DFT results

When unstrained Fe0.5Co0.5 (alloy) is measured, the ordered moment is 2.9 μB (for Fe, neutron diffraction). At the PBE level, monoclinic CoFe in C2/m (uniaxial [010] strain of +4.5%, laterally clamped) shows an average DOS within approximately ±0.2 eV of the Fermi level of 0.875 states/eV per atom, a near-EF spin polarization of -66.96 %, a maximum local spin moment of 2.648 Bohr magnetons, a total energy per atom referenced to zero strain of 21.17 meV/atom and a uniaxial stress (tension positive) of 12.95 GPa.
At the PBE level, CsCl-type LiAu in Pm-3m (+3% biaxial strain in the (111) plane) shows an average DOS within approximately ±0.2 eV of the Fermi level of 0.231 states/eV per atom and a Fermi-surface average of vF of 11.16 10⁵ m/s.
At the r2SCAN level, CuPd2AuSn2 in P-3m1 (at 5 GPa) shows an average DOS within approximately ±0.2 eV of the Fermi level of 0.242 states/eV per atom.
At the r2SCAN level, cubic NiInSn in F-43m shows an average DOS within approximately ±0.2 eV of the Fermi level of 0.343 states/eV per atom and a Fermi-surface average of vF of 10.01 10⁵ m/s.
At the TPSS level, orthorhombic W2Re in Fmmm (biaxially strained by +2% in the (001) plane) shows an average DOS within approximately ±0.2 eV of the Fermi level of 0.771 states/eV per atom and a Fermi-surface average of vF of 6.540 10⁵ m/s.
According to LDA, trigonal TaMoSe2Te2 in P3m1 has an average DOS within approximately ±0.2 eV of the Fermi level of 0.553 states/eV per atom.
In experiments on Ir (Fm-3m), the shear modulus is 209.9 GPa, the Young's modulus is 530 GPa (fcc, approximate), the C11 is 609 GPa and the C12 is 242 GPa (single crystal, 300 K). At the PBEsol level, fcc iridium shows an average DOS within approximately ±0.2 eV of the Fermi level of 0.919 states/eV per atom, a Fermi-surface average of vF of 7.843 10⁵ m/s, a GH of 243.8 GPa, a VRH Young's modulus of 605.2 GPa, an elastic modulus C11 of 648.7 GPa and an elastic modulus C12 of 259.8 GPa.
At the WC level, Li2PtGa in F-43m shows an average DOS within approximately ±0.2 eV of the Fermi level of 0.348 states/eV per atom and a Fermi-surface average of vF of 8.446 10⁵ m/s.
According to LDA, cubic TaNbMo4 in F-43m has an average DOS within approximately ±0.2 eV of the Fermi level of 1.169 states/eV per atom.
According to optB88-vdW, cubic NbNiSi in F-43m has an average DOS within approximately ±0.2 eV of the Fermi level of 0.966 states/eV per atom, a Fermi-surface average of vF of 2.999 10⁵ m/s, a GH of 66.82 GPa, a VRH Young's modulus of 177.8 GPa, an elastic modulus C11 of 256.4 GPa and an elastic modulus C12 of 134.4 GPa.
At the r2SCAN level, HfZrNbN3 in P3m1 (+4.5% uniaxial strain along [0001], other dimensions held) shows an average DOS within approximately ±0.2 eV of the Fermi level of 0.343 states/eV per atom.
At the PBE level, cubic LiNi2Sn in Fm-3m shows an average DOS within approximately ±0.2 eV of the Fermi level of 0.630 states/eV per atom and a Fermi-surface average of vF of 5.265 10⁵ m/s.
At the PW91 level, monoclinic Ga4ISe2S in Cm shows an average DOS within approximately ±0.2 eV of the Fermi level of 0.417 states/eV per atom.
When MnS (α, Fm-3m) at ambient pressure is measured, the ordered moment is 5 μB (for Mn, low temperature, neutron diffraction). According to LDA, MnS in P63/mmc (at 5 GPa) has an average DOS within approximately ±0.2 eV of the Fermi level of 0.343 states/eV per atom and a maximum local spin moment of 2.908 Bohr magnetons.
According to PBEsol, InGa2P2Sb in Imm2 has an average DOS within approximately ±0.2 eV of the Fermi level of 0.016 states/eV per atom.
According to PBEsol, cubic VAg3 in Pm-3m (uniaxial [111] strain of +1%, laterally clamped) has an average DOS within approximately ±0.2 eV of the Fermi level of 0.715 states/eV per atom, a Fermi-surface average of vF of 3.327 10⁵ m/s, a near-EF spin polarization of 40.37 % and a maximum local spin moment of 2.997 Bohr magnetons.
According to RPBE, tetragonal LaAgCoGe2 in I-4m2 (lattice fixed to that of LaCuCoGe2) has an average DOS within approximately ±0.2 eV of the Fermi level of 0.702 states/eV per atom, a near-EF spin polarization of -46.18 % and a maximum local spin moment of 1.102 Bohr magnetons.
At the LDA level, cubic PdGeAs in F-43m (lattice fixed to that of NiGeAs) shows an average DOS within approximately ±0.2 eV of the Fermi level of 0.474 states/eV per atom and a Fermi-surface average of vF of 7.358 10⁵ m/s.
According to PBEsol, Au in Im-3m has an average DOS within approximately ±0.2 eV of the Fermi level of 0.284 states/eV per atom and a Fermi-surface average of vF of 13.98 10⁵ m/s.
At the PBE level, monoclinic Nb3Mo2N5 in C2/m (lattice fixed to that of Nb3Cr2N5) shows an average DOS within approximately ±0.2 eV of the Fermi level of 0.487 states/eV per atom.
According to TPSS, orthorhombic PbH4 in Cmcm (lattice fixed to that of SnH4) has an average DOS within approximately ±0.2 eV of the Fermi level of 0.162 states/eV per atom.
At the PBEsol level, Pd3Ag3Sn2 in R-3m shows an average DOS within approximately ±0.2 eV of the Fermi level of 0.357 states/eV per atom.
At the PBEsol level, tetragonal CaTi3O6 in P4/mmm (lattice fixed to that of BaTi3O6) shows an average DOS within approximately ±0.2 eV of the Fermi level of 0.446 states/eV per atom, a near-EF spin polarization of 74.15 % and a maximum local spin moment of 1.488 Bohr magnetons.
At the PBE level, SnGe in P3m1 shows an average DOS within approximately ±0.2 eV of the Fermi level of 0.536 states/eV per atom and a Fermi-surface average of vF of 9.613 10⁵ m/s.